DFT results

Ba3P (space group No. 162), La at the Ba position (LaBa), 1 in 18 by DFT (PBEsol) -> density of states within about 0.4 eV of the Fermi energy 1.438 states/eV per atom
Sn7ZnO8 (space group Pmm2) by SevenNet-l3i5+D3(BJ) (machine-learned potential) -> Hill-averaged shear modulus GH 19.84 GPa, VRH-averaged elastic modulus E 49.74 GPa, νH 0.253
PtNiSi2 (space group P4mm), (110) surface, 9.2 Å film by r²SCAN+rVV10 (remark: doubtful: the cells may differ in a second way, such as a distortion that only some of them made, so their differences needn't come from the stated change) -> density of states within about 0.2 eV of the Fermi energy 0.191 states/eV per atom
HfZrO4 (space group No. 4), (001) slab, 15.7 Å film by DFT (PBEsol) -> CBM depth below vacuum 1.47 eV
MoWTe4, 2D slab by HSE06 hybrid DFT -> CBM depth below vacuum 3.40 eV
WC-type NbN (space group P-6m2), (11-20) surface, 5.9 Å film by DFT (PBEsol) -> surface energy per unit area 3.17 J m⁻²
Bi2Te3, P at the Te position (PTe) (6-fold site) in a sheet, 1 in 21 by PET-OMat-S (machine-learned potential) -> substitution energy E_sub 1.19 eV
rock-salt NaI, Te at the I position (TeI), 25% Te by r2SCAN meta-GGA -> net spin magnetic moment per cell 1 μ_B, maximum atom-resolved spin moment 0.337 μ_B
HfO2 (space group P42/nmc), (100) surface, 7.2 Å film by DFT (PBE) -> IP 5.87 eV
PtZnGa2Al2 (space group No. 160) by DFT (PBEsol) -> formation energy -0.36 eV/atom
MnP, (100) film, about 8 Å thick, with Te for the outermost P by r2SCAN meta-GGA -> net spin moment 1.24 μ_B/atom
HfSiC2 (space group No. 160) by PET-OMAD-S (machine-learned potential) -> mean atomic volume 13.0 Å³/atom
ScBS2O (space group No. 9) by r2SCAN meta-GGA (remark: doubtful: the cell and its end members may not have kept one structure) -> mixing enthalpy with respect to R-3c ScBO3 and R-3c ScBS3 17.66 meV/atom
Ba2CaWO6 (space group I4/m), neutral O vacancy (6-fold site), 30-atom cell by DFT-LDA -> calculated width of the largest electronic gap close to EF 2.085 eV, calculated energy gap between occupied and unoccupied states 0.000 eV; vs experimental value: undoped Ba2CaWO6 (I4/m): optical gap 3.6 eV (at room temperature, from the onset of optical absorption)
Hf4PtCd (space group No. 12), (100) slab, 22.6 Å film by DFT (PBEsol) -> vacuum work function 4.15 eV
Ge3N4, (0001) film, about 8 Å thick, with Sb for the outermost N by DFT (PBE) -> nearest-neighbor distance averaged over all atoms 1.924 Å, height difference Δz between the highest and lowest atoms 9.047 Å, shortest interatomic distance between a substituted site and the remainder of the film 3.035 Å
MgSiO3 ilmenite, (11-20) slab, 9.4 Å film by HSEsol -> calculated direct band gap 5.491 eV; vs experimental value: bulk MgSiO3 (enstatite, Pbca): band gap 8.8 eV (300 K, normal-incidence specular reflectance)
Li2AgCd (space group No. 216) by PET-OMAD-S (machine-learned potential) -> C44 29.19 GPa, νH 0.384
2H-SnS2 (space group P-3m1), sheet, 2 layers by r²SCAN+rVV10 -> CBM depth below vacuum 5.21 eV; vs experimental value: SnS2 (P-3m1): electron affinity 4.16 eV (single crystal, 300 K, slight surface contamination, possible band bending, XPS and IPES)
HfZrN2Cl2, In at the Zr position (InZr) in a sheet, 1 in 4 by DFT (PBEsol) (remark: doubtful) -> IP 6.81 eV
SrBi2O6 (space group No. 162) by HSE06 hybrid DFT -> calculated energy gap 2.76 eV; vs experimental value: band gap 1.93 eV (PbSb2O6 type)
Hf2CuAl3 (space group R-3m) by DFT (PBE) -> lattice constant a 5.274 Å, cell length c 12.46 Å
In3Ga2AsSb4 (space group No. 160) by PET-OMAD-S (machine-learned potential) -> C44 19.55 GPa, νH 0.289, Vickers hardness predicted by an empirical model 3.258 GPa
GaAl6As5Sb2 (space group No. 8), neutral As-on-Sb antisite (AsSb) (next to 4 Al), 42-atom cell, from the pure elements by PW91 (remark: doubtful: it includes the strain energy of another functional's geometry) -> ΔEf -1.04 eV